Calculated properties

HSE06@PBE run on pyrite-type CdSe2, +1% isotropic strain within the (001) plane finished: computed electronic band gap = 1.46 eV
BLYP run on HfNbO4 (P-4m2), uniaxial strain ε = +1.5% along [100] finished: density of states within about 0.2 eV of the Fermi energy = 0.685 states/eV per atom, strain energy = 1.807 meV/atom, axial stress under uniaxial loading (tensile positive) = 3.306 GPa
PET-MAD-S 1.6+D3(BJ) (machine-learned potential) run on In3SbS2Se4 (Cm) (remark: without LO-TO splitting) finished: highest Γ-point phonon frequency = 304 cm-1
GFN1-xTB (tight binding) run on ordered Zr0.125Ti0.875N (C2/m), -0.5% isotropic strain within the (001) plane finished: strain energy = 0.348 meV/atom, mean biaxial stress (tension positive) = -2.046 GPa
DFT (PBE) run on Ce2RuAlO6 (I4/m) finished: net magnetic moment μ = 0.10 Bohr magnetons per atom
DFT (PBEsol) run on cubic perovskite LAO finished: volume = 10.7 Å3/atom; vs experiment: volume 11.08 Å³/atom (diffraction)
DFT (PBEsol) run on cesium lead triiodide (I4/mcm), uniaxial strain ε = +1.2% along [100] finished: unit-cell parameter c = 12.68 angstrom, crystal density = 5.072 g/cm³, average nearest-neighbour interatomic distance = 3.304 angstrom, distance from iodine to the closest atom in its first coordination shell = 3.158 angstrom, d_max from I to its first coordination shell = 3.171 angstrom, average lateral strain = -0.454 %
r2SCAN+rVV10 run on LaGaAl2O6 (R3) finished: directional harmonic mean hole mass ⟨1/mh*⟩⁻¹ = 2.071 m_e
PBE+D3(BJ) run on tungsten disulphide (P63/mmc) finished: lowest zone-center optical phonon frequency (negative if imaginary) = 30.17 cm-1, ⟨ε∞⟩ = 11.61, zero-frequency electronic refractive index (directional average) = 3.407; vs experiment: refractive index 3.75 (at 1550 nm, in the basal plane, spectroscopic ellipsometry); WS2 (3R, R3m): electronic permittivity 19 (in the basal plane, 298 K, derived from reflectance at 0.83 um)
HSE06 hybrid DFT run on ordered Hf0.25Ti0.75O2 (C2/m), +3.6% isotropic strain within the (001) plane finished: computed minimum vertical band gap = 3.268 eV
rev-vdW-DF2 run on calcium nitride bromide (R-3m), +1.5% isotropic strain within the (0001) plane finished: volume = 20.5 Å3/atom
r2SCAN meta-GGA run on AgIn (P3m1), +0.8% biaxial strain in the (0001) plane finished: lattice strain Δd/d0 of the (0001) planes = -0.759 %
DFT-LDA run on Mg2TiGeO6 (R3) finished: CBM effective mass = 1.38 m_e
GW (G0W0@PBE) run on ordered Ge0.5Si0.5C (P-4m2) finished: computed minimum vertical band gap = 2.579 eV
r2SCAN meta-GGA run on palladium silicide (Pnnm), under 5 GPa pressure finished: computed electronic band gap = 0.00 eV; vs experiment: Pd2Si (P-62m) at ambient pressure: band gap 0 eV (a metal, no gap)
DFT (PBEsol) run on SnSi5Ge6 (C2) (remark: doubtful) finished: CBM effective mass = 0.27 m_e
vdW-DF-cx run on sulphur (Pm-3m) finished: volume = 17.1 Å3/atom; vs experiment: S (Fddd): volume 25.32 Å³/atom (diffraction)
HSE03 run on La3Ta2N3O4 (I-4m2) finished: computed electronic band gap = 0.00 eV
DFT (PBEsol) run on Ni2MnIn (Fm-3m) finished: net magnetic moment μ = 1.06 Bohr magnetons per atom; vs experiment: saturation moment per atom 1.028 μB (5 K, SQUID magnetometry)
LDA (VWN) run on NaCd3 (Pm-3m) (remark: doubtful) finished: average Fermi velocity = 11.49 10⁵ m/s
DFT (PBEsol) run on Zr2VC (P63/mmc) finished: net magnetic moment μ = 0.28 Bohr magnetons per atom
DFT (PBE) run on MgZnO2 (P3m1) finished: formation energy = -2.02 eV per atom
DFT (PBE) run on Ba2MnCoO6 (P4/mmm) finished: net magnetic moment μ = 0.60 Bohr magnetons per atom
r2SCAN meta-GGA run on SmLaRh2Pt2 (Imm2), +3% (001) biaxial strain, out-of-plane dimension fixed (remark: doubtful: the cells may be in different spin or electronic states, so their differences needn't come from the stated change) finished: density of states within about 0.2 eV of the Fermi energy = 0.939 states/eV per atom, spin polarisation in the vicinity of the Fermi level = 48.77 %, highest spin moment of any atom = 5.604 μB
PBE0@PBE run on ordered In0.75Ga0.25Te0.5S0.5 (P3m1), +0.75% isotropic strain within the (0001) plane finished: computed minimum vertical band gap = 1.488 eV
DFT (PBE) run on B2 FeCo (Pm-3m) finished: volume = 11.6 Å3/atom; vs experiment: volume 11.66 Å³/atom (diffraction)
DFT (PBE) run on CoNiSb6 (C2/m), +1% isotropic strain within the (001) plane (remark: doubtful) finished: density of states within about 0.4 eV of the Fermi energy = 0.415 states/eV per atom
PET-MAD-S 1.6 (machine-learned potential) run on NbMoS3 (P21/m) finished: volume = 17.4 Å3/atom
LAK run on lutetium scandate (P3m1) finished: lowest zone-center optical phonon frequency (negative if imaginary) = 161.6 cm-1
rVV10 run on FePtNi6 (Cmcm), -0.75% biaxial strain in the (010) plane finished: computed electronic band gap = 0.00 eV
r2SCAN meta-GGA run on BaPbRu2O6 (I-42m) finished: density of states within about 0.2 eV of the Fermi energy = 0.274 states/eV per atom, spin polarisation in the vicinity of the Fermi level = -71.59 %, highest spin moment of any atom = 1.436 μB
LAK run on CoFe3 (P4/mmm) finished: density of states within about 0.2 eV of the Fermi energy = 0.303 states/eV per atom, average Fermi velocity = 6.506 10⁵ m/s, spin polarisation in the vicinity of the Fermi level = -26.13 %, highest spin moment of any atom = 2.825 μB